First-principles data

MgGeN2 (space group P3m1); PBE0@PBE; calculated bandgap energy 2.1 eV [expt.: MgGeN2 (Pna21): band gap = 4.28 eV (film, optical transmittance)]
Al3RhIr2 (space group P-3m1); LAK; calculated bandgap energy 0.0 eV
Hf4C3N (space group Pm-3m), point defect B_C, 1 in 12; GGA-PBEsol (remark: doubtful: the k-mesh, or the interpolation on it, may be too coarse); near-Fermi-level density of states (DOS, window half-width ≈ 0.4 eV) 0.193 states/eV per atom
Si2GeSn (space group P3m1), point defect Pb_Sn, 1 in 9; SevenNet-l3i5 (machine-learned potential); energy of substitution 0.7 eV
WSSe (space group Imm2), 2D form, 2 layers; PBE+D3(BJ); electron affinity 3.8 eV
GeSiO4 (space group P21/c); GGA-PBE; calculated lowest direct bandgap 2.670 eV
In6PAs5 (space group P3m1), Se substituting for As (site 2 of 5), 1 in 20; GGA-PBEsol (remark: doubtful); energy of substitution -0.3 eV
MoTaS3Se (space group P3m1), point defect V_S^{0} (site 3 of 3), 24-atom cell; PBE+D3(BJ); mean radial displacement of the defect's first coordination shell (positive outward) 0.155 Å; maximum displacement of a host atom from its unrelaxed position 0.335 Å
W2RbO6 (space group Fm-3m), point defect W_i^{0}, 36-atom cell, from the pure elements; PET-MAD-S 1.6 (machine-learned potential); E_form 7.1 eV
TaTiSiGe(010) surface (space group Cm), 3.6 Å film; GGA-PBE; mean NN distance 2.576 Å; film thickness (nucleus to nucleus) 2.183 Å; shortest interatomic contact 2.565 Å
Cd2BaSb2(10-11) surface (space group P-3m1), 7.3 Å film; GGA-PBEsol; VBM depth below vacuum 3.8 eV
ScLi3 (space group Pm-3m); r²SCAN; bulk elastic modulus 23 GPa
MoWSe2Te2 (space group P-6m2); rev-vdW-DF2; isotropic shear modulus μ (Hill approximation) 34.31 GPa; Hill Young's modulus E_H 82.29 GPa; c11 157.4 GPa; c12 34.69 GPa
Ga3Ta2(100) surface (space group P4/m), 16.0 Å film; GGA-PBE; work function Φ 4.2 eV
PdSe2 (space group Pa-3), (010) surface, 12.5 Å film; r²SCAN; work function Φ 5.0 eV [expt.: PdSe2 (puckered pentagonal layered, Pbca): work function = 4.88 eV (film, 20 layers, Kelvin probe force microscopy)]
Ge2BiSb3Te8 (space group Pm); GGA-PBE; heat of formation 0.0 eV atom⁻¹
SbBiSeTe2 (space group R3m), 2D form, 1 layer; PBE+D3(BJ); mean NN distance 3.010 Å; thickness between the outermost atoms 7.180 Å; a-axis length 4.218 Å
ScZr2CN2 (space group P3m1), neutral C vacancy, 24-atom cell, from the pure elements; GGA-PBEsol; E_form 1.2 eV
BiSbSe2Te (space group R3m), 2D form, 3 layers; HSE06@PBE; electron affinity 4.6 eV
Mo2WSi6 (space group C222), point defect V_W^{0}, 36-atom cell, from the pure elements; GGA-PBEsol; E_form 2.7 eV
Sn2ZrS6, 2D form; HSE; electron affinity 5.4 eV
BN, Ge substituting for N in a sheet, 1 in 16; r²SCAN; a-axis length 2.509 Å; thickness between the outermost atoms 1.901 Å; ⟨d⟩ from the doped site to its 3 NNs 1.998 Å; ΔA_atom/A_atom 0.609 %
GaCsS2-mC16(001) surface, 8.3 Å film; HSE; electron affinity 2.3 eV
rock-salt BaS (space group Fm-3m), (110) surface, 20.2 Å film; GGA-PBE; E_surf 0.7 J/m²
WTaSe4 (space group P-6m2), point defect V_Se^{0} (next to 3 Ta), 24-atom cell, from the pure elements; PBE+D3(BJ); E_form 2.9 eV
ZnMgO2(11-20) surface (space group P-6m2), 5.2 Å film; HSE06@PBE; calculated bandgap energy 3.0 eV [expt.: ZnMgO2 (alloy, P63mc): band gap = 4.5 eV (film)]
Mn(111) surface (space group Fm-3m), 14.2 Å film; RPBE (remark: doubtful); calculated bandgap energy 0.0 eV [expt.: bulk Mn (phase not stated): band gap = 0 eV (a metal, no gap)]
Ag3Zn (space group C2/m); PET-OMat-S (machine-learned potential); volume per atom 17 Å³/atom
AlGaNP (space group P3m1); GGA-PBE (remark: without LO-TO splitting); top zone-centre optical mode 527 cm^-1
GeSiC2(11-20) surface (space group R3m), 4.7 Å film; PET-MAD-S 1.6 (machine-learned potential); E_surf 1.9 J/m²
AlGa2P3 (space group Cmc21), (100) surface, 11.6 Å film; rSCAN (remark: doubtful: it includes the strain energy of another functional's geometry); E_surf 0.8 J/m²
TaTi3Si3Ge (space group Pmm2); GGA-PBE; near-Fermi-level density of states (DOS, window half-width ≈ 0.4 eV) 0.595 states/eV per atom